PBEsol predicts that Ca3GeP (space group Pm-3m) has a volume of 30.1 A^3/atom.
SCAN gives BeZnS2 (space group P-4m2) (-3.6% uniaxial strain along [001]) a volume of 16.6 A^3/atom.
LDA predicts that alpha-GeTe (space group R3m) has a volume of 25.6 A^3/atom. When GeTe (Fm-3m) is measured, the volume is 27.16 Å³/atom (diffraction).
PBEsol gives Sc4Sb3P (space group Pm-3m) a volume of 22.9 A^3/atom.